First-principles data

TiW2Si2C5 (P3m1) by PET-OMat-S (machine-learned potential) => volume 12.1 Å3/atom
Zn7MgS7Se (P3m1) by DFT-PBEsol => volume 20.0 Å3/atom
Ir-Ni-Ru compound Ir6NiRu (Cmmm), -1.2% biaxial strain in the (001) plane by DFT-r2SCAN => volume 13.6 Å3/atom
Sc-Ag-Sn compound Sc5Ag4Sn (P4/mmm) by r2SCAN+SOC => volume 20.5 Å3/atom
Co-Ni-Al compound CoNiAl2 (P4/mmm) by GAM => volume 11.8 Å3/atom
Ta2GaGe (P63/mmc) by vdW-DF-C09 => volume 17.9 Å3/atom
barium platinum silicide BaPtSi3 (I4mm), -3% biaxial strain in the (001) plane by revTPSS => volume 18.5 Å3/atom
Ge2N2O (Imm2), -1% biaxial strain in the (100) plane by DFT (LDA) => volume 13.0 Å3/atom [measured: unstrained Ge2N2O (Cmc21): volume 13.68 Å³/atom (diffraction)]
V2MgO2F8 (C2/m), at 1 GPa by r2SCAN+D3(BJ) => volume 13.3 Å3/atom
Al4Si2SeS (I-42m) by DFT-r2SCAN => volume 22.5 Å3/atom
C5H4N2Se2 (P21/m), -1% biaxial strain in the (010) plane by r2SCAN+rVV10 => volume 11.5 Å3/atom
ordered Si0.5Sn0.5 (P63mc) by DFT (LDA) => volume 26.2 Å3/atom
Mg-Zn-Al compound Mg2ZnAl (P63/mmc) by DFT (LDA) => volume 18.1 Å3/atom
Ti-Al compound TiAl7 (Fm-3m), -1% biaxial strain in the (001) plane by DFT-HSE06 => volume 15.9 Å3/atom
rock-salt CoO (Fm-3m), +1.6% biaxial strain in the (110) plane by DFT-PBEsol (remark: not the ground state) => volume 9.0 Å3/atom [measured: unstrained CoO (Fm-3m): volume 9.71 Å³/atom (diffraction)]
Zr3GeO8 (I-42m), at 3 GPa by DFT-HSE06 => volume 10.8 Å3/atom [measured: Zr3GeO8 (I-42m) at ambient pressure: volume 10.91 Å³/atom (diffraction)]
V-Cr-Fe compound V5CrFe4 (P4/mmm) by DFT-PBEsol => volume 11.5 Å3/atom
Mn-Fe-Co compound MnFe6Co (Pmm2) by DFT-PBEsol => volume 10.8 Å3/atom
V3Rh (Pm-3n) by PET-OMat-S (machine-learned potential) => volume 13.6 Å3/atom [measured: volume 13.54 Å³/atom (diffraction)]
GaInCuAgSe4 (I-4), +3% biaxial strain in the (100) plane by DFT-r2SCAN => volume 25.2 Å3/atom
rocksalt ScSb (Fm-3m) by DFT-PBEsol => volume 24.4 Å3/atom [measured: volume 25.14 Å³/atom (diffraction)]
Nb2CSb MAX phase by DFT-HSE06 => volume 15.6 Å3/atom
Pb2GeMgTe4 (Cmmm), at 6 GPa by MACE-MPA-0 (machine-learned potential) => volume 28.3 Å3/atom
tungsten sulfide W2S3 (P21/m) by DFT-PBEsol => volume 16.0 Å3/atom